Simulation summary

Cd3MgS2SeTe (Pm, No. 6)
functional: DFT (r2SCAN)
formation enthalpy: -0.87 eV/atom

iron(III) arsenate (FeAsO4) (C2, No. 5)
functional: LC-ωPBE
net magnetic moment μ: 0.00 μB per atom

thortveitite-type magnesium diarsenate
functional: PBEsol0
calculated smallest valence-to-conduction band gap at the same k-point: 6.049 eV
median ħω of optical transitions: 13.33 eV

Cr2MoN4V (P-6m2, No. 187), ordering with P-6m2 symmetry, 18% of pairs unlike
functional: HLE17
calculated band gap: 0.00 eV

AlAuSc (P-62c, No. 190)
functional: DFT (PBEsol)
volume per atom: 18.1 A^3/atom

SrCa2PbTe4 (P2/m)
functional: TASK
calculated band gap: 3.13 eV

CoPdSi2 (Pmc2_1, No. 26)
functional: DFT (PBEsol)
frequency of the lowest Γ-point optical mode (negative values denote imaginary frequencies): 129.9 1/cm

NiPt7 (Fm-3m, No. 225), [111] axis strained uniaxially by -1%
functional: EAM (force field)
volume per atom: 14.4 A^3/atom

HfO4Ta (P4/nmm, No. 129)
functional: GAM
remark: doubtful: the average over energy may be far from the value at the Fermi level itself, and can even change the other way
D(E) averaged from about 0.4 eV below to about 0.4 eV above EF: 0.699 states/eV per atom

AgAlHfPd (F-43m, No. 216)
functional: DFT (r2SCAN)
D(E) averaged from about 0.4 eV below to about 0.4 eV above EF: 0.387 states/eV per atom

PbMg2As2O8 (R-3)
functional: hybrid DFT (HSE06)
volumetric mass density: 5.458 g/cm^3
average nearest-neighbor distance: 1.838 angstrom
unit cell dimension a: 4.986 angstrom
lattice constant c: 22.62 angstrom
⟨d⟩ from the Pb site to its 12 NNs: 2.983 angstrom

Sr2CuO3 (Immm), +1.5% biaxial strain in the (100) plane
functional: DFT (r2SCAN)
volume per atom: 14.9 A^3/atom
measured: unstrained Sr2CuO3 (Immm): volume = 14.54 Å³/atom (diffraction)

Ga2In2PSb3 (R3m, No. 160)
functional: PET-OMAD-S (machine-learned potential)
frequency of the lowest Γ-point optical mode (negative values denote imaginary frequencies): 19.21 1/cm

CdCsF6Sc (P312, No. 149)
functional: HSE06+BSE
exciton binding energy (lowest direct state): 2.195 eV
optical gap (lowest bright exciton): 5.123 eV
refractive index at 589 nm including excitonic effects: 1.522

Be2CuScTe4 (Ama2)
functional: hybrid DFT (HSE06)
formation enthalpy: -0.60 eV/atom

Ca2IN2 (C2/c, No. 15)
functional: DFT (PBEsol)
D(E) averaged from about 0.2 eV below to about 0.2 eV above EF: 0.400 states/eV per atom

Al2BaO6Sn (P4/mmm, No. 123), under an applied pressure of 8 GPa
functional: DFT (LDA)
D(E) averaged from about 0.2 eV below to about 0.2 eV above EF: 0.188 states/eV per atom

CoW2 (Cmcm, No. 63)
functional: DFT (PBEsol)
D(E) averaged from about 0.2 eV below to about 0.2 eV above EF: 0.636 states/eV per atom

Ga5RhU (P4/mmm, No. 123), [100] axis strained uniaxially by +0.8%
functional: hybrid DFT (HSE06)
D(E) averaged from about 0.2 eV below to about 0.2 eV above EF: 0.424 states/eV per atom
strain energy Es: 0.094 meV atom⁻¹
uniaxial stress σ (positive in tension): 1.089 GPa

AlGe2Ir3Mo2W (Pm, No. 6)
functional: DFT (r2SCAN)
calculated band gap: 0.00 eV

Ag2GeMnS4 (I-4, No. 82), parallel (FM) spin order
functional: hybrid DFT (HSE06)
calculated band gap: 1.94 eV

CGe4Si (P3m1, No. 156), under an applied pressure of 10 GPa
functional: DFT (PBEsol)
D(E) averaged from about 0.2 eV below to about 0.2 eV above EF: 0.225 states/eV per atom

In6Mg2N (Fm-3m, No. 225)
functional: DFT (LDA)
remark: doubtful
D(E) averaged from about 0.2 eV below to about 0.2 eV above EF: 0.315 states/eV per atom

CaPb2Te3 (Immm, No. 71)
functional: DFT (r2SCAN)
unit cell dimension a: 4.591 angstrom
b-axis length: 6.493 angstrom
lattice constant c: 13.81 angstrom
volumetric mass density: 6.753 g/cm^3
average nearest-neighbor distance: 3.230 angstrom
shortest Ca–neighbor distance in the first coordination shell: 3.213 angstrom

K2SSe3Ta2 (P3m1, No. 156)
functional: DFT (r2SCAN)
c33: 145.1 GPa
c44: 42.31 GPa
VRH Poisson's ratio: 0.234
isotropic aggregate VP: 4.436 km s⁻¹
transverse acoustic velocity vT in polycrystalline form: 2.615 km s⁻¹
elastic-constant Debye temperature TD: 308.4 K

μ-Fe6Ta7
functional: DFT (r2SCAN)
volume per atom: 14.8 A^3/atom

F4MnTl2 (I4/mmm, No. 139), cell parameters taken from Cs2MnF4
functional: DFT (r2SCAN)
average nearest-neighbor distance: 2.367 angstrom
⟨d⟩ from the Tl site to its 9 NNs: 3.048 angstrom

Ge2Mg (P4_2/mnm, No. 136)
functional: r²SCAN+rVV10
volumetric mass density: 3.742 g/cm^3
average nearest-neighbor distance: 2.381 angstrom
unit cell dimension a: 5.287 angstrom
lattice constant c: 5.384 angstrom
mean first-shell distance at the Ge site: 2.270 angstrom

CaMgMo2N6 (P1), +2% biaxial strain in the (010) plane
functional: SCAN
effective mass of electrons: 0.82 m0

Sr2OTe (P4/nmm)
functional: MGGAC
threshold energy for strong absorption (10 per micrometer): 3.888 eV
reflectivity at 589 nm: 13.95 %
refractive index at 589 nm: 2.192
extinction coefficient κ (λ = 589 nm): 0.000
refractive index at 193 nm: 2.468
extinction coefficient κ (λ = 193 nm): 1.511

yttrium orthotantalate (YTaO4) (Cmc2_1, No. 36), [001] axis strained uniaxially by +1.5%
functional: DFT (r2SCAN)
volume per atom: 13.2 A^3/atom
measured: unstrained YTaO4 (P2/c): volume = 12.22 Å³/atom (diffraction)

V4AuAlGe2 (P-6m2)
functional: hybrid DFT (HSE06)
D(E) averaged from about 0.2 eV below to about 0.2 eV above EF: 0.701 states/eV per atom